Simulation summary

compound  symmetry  system  functional  remark  result  experiment
SiO2  I41/amd  -  r2SCAN  doubtful: it includes the strain energy of another functional's geometry  structural energy difference relative to the P1 form 158.5 meV per atom  -
tungsten carbide  P6₃mc  -  r2SCAN  doubtful: it includes the strain energy of another functional's geometry  formation energy from the elements 0.39 eV per atom  WC (hexagonal, P-6m2): formation enthalpy = -41 kJ/mol
La₂FeCoSi₂  P-4m2  -0.75% (001) biaxial strain  PBEsol  -  calculated Eg 0.00 eV  -
SrAl₄  I4/mmm  -  r2SCAN+D3(BJ)  doubtful  density of states N(E) averaged over approximately EF ± 0.2 eV 0.220 states/eV per atom  -
In₂Ga₃AlP₆  Cm  -  r2SCAN  -  length of lattice vector a 19.74 Å; cell parameter along the b axis 3.652 Å; c-axis length 7.002 Å; mass per unit volume 4.411 g/cm3; mean nearest-neighbour distance 2.404 Å; angle β between the conventional lattice vectors a and c 103.6 degrees  -
zirconium ditelluride  P-3m1  -  PBE+D3(BJ)  -  in-plane ρλ product 21.90 10⁻¹⁶ Ω m²; ρ × λ parallel to the c axis 61.41 10⁻¹⁶ Ω m²  -
In5GaN6  R3  -  PBEsol  -  calculated Eg 0.00 eV  -
HfSnO4  Cmmm  -  PET-OMat-S (machine-learned potential)  -  volume per atom 12.7 Å³ per atom  -
CuIn₂  I4/mmm  -  PBEsol  -  formation energy from the elements 0.08 eV per atom  -
Hg4Zn4S7Se  P3m1  -3% uniaxial strain along [0001]  PW91  doubtful: it includes the strain energy of another functional's geometry  strain energy 5.563 meV per atom  -
In₄BP₅  Cm  -  GFN1-xTB (tight binding)  without LO-TO splitting  highest Γ-point phonon frequency 638 cm^-1  -
B4 magnesia  -  under 1.5 GPa pressure  PBEsol  without LO-TO splitting  highest Γ-point phonon frequency 545 cm^-1  MgO (rocksalt, Fm-3m) at ambient pressure: highest zone-centre phonon = 396 cm⁻¹ (single crystal, 300 K, infrared spectroscopic ellipsometry)